Cd3 Hg2 Mg1 S6 (space group P3m1) by DFT (PBEsol) → θD from elastic constants 204.1 K
Bi1 Br1 Ca4 S2 (space group I4/mmm) by rVV10 → mean atomic volume 27.6 Å³/atom
ordered Mo2Si0.25Ge0.75 (space group P422) by AM05 → mean atomic volume 14.8 Å³/atom
Ag1 Mo1 Ni2 (space group Pmm2), fixed MoRuNi2 cell by mTASK → average DOS within approximately ±0.2 eV of the Fermi level 1.065 states/eV per atom, ⟨vF⟩ 2.495 10⁵ m/s
Ag1 As2 Ga3 Te2 (space group P-4m2) by MS2 (remark: doubtful: it includes the strain energy of another functional's geometry) → E_f -0.26 eV per atom
MgHg5Se4Te2 (space group P3m1), +2% biaxial strain in the (0001) plane, other dimensions held by r2SCAN meta-GGA (remark: without LO-TO splitting) → highest Γ-point phonon frequency 233 cm⁻¹
N1 Ta1 Zr1 (space group P4/nmm) by HSE06 hybrid DFT → mean atomic volume 14.4 Å³/atom
BaTiS3 (space group P4mm) by r2SCAN+D3(BJ) → mean atomic volume 22.2 Å³/atom; vs expt.: BaTiS3 (P63/mmc): volume = 22.92 Å³/atom (diffraction)